| Compound | Space group | Method | V/N [Å^3/atom] | measured |
|---|---|---|---|---|
| BaCo₂Si₂ | I4/mmm | PBE | 19 | - |
| Ti3B6H | P31m | r²SCAN | 8 | - |
| Ba₃Tb₈HgPd₄O₂₀ | I4/m | r²SCAN | 14 | - |
| lutetium oxyiodide | P4/nmm | r²SCAN+rVV10 | 23 | volume = 22.80 Å³/atom (293 K, diffraction) |
| Hf₃Te₂ | I4/mmm | r²SCAN | 26 | - |
| PtCdSb | F4̄3m | r²SCAN | 22 | - |
| ThSiO4 | P21/c | r²SCAN+rVV10 | 12 | volume = 12.34 Å³/atom (100 K, diffraction) |
| cubic yttrium hydride oxide | F4̄3m | r²SCAN+D4 | 12 | - |